Pd2Cu8AgAu13 (No. 99)
functional: r2SCAN
calculated band gap: 0.00 eV

CsCuHfS3 (Cmcm)
functional: HSE06
calculated band gap: 1.65 eV
observed: band gap = 1.7 eV (powder, diffuse reflectance)

TiSi4O10 (No. 82)
functional: HSE06
calculated band gap: 6.40 eV

CsLaCu2OI4 (P2/m)
functional: PBEsol
calculated band gap: 1.41 eV

Hf2N2Te (No. 11)
functional: HSE06
calculated band gap: 1.77 eV

Mn12Ge11O33(CO3) (No. 1)
functional: HSE06
calculated band gap: 2.28 eV

ZnBeO2 (I-42d)
functional: HSE06
calculated band gap: 4.61 eV

Y4C5 (No. 55)
functional: r2SCAN+rVV10
calculated band gap: 0.00 eV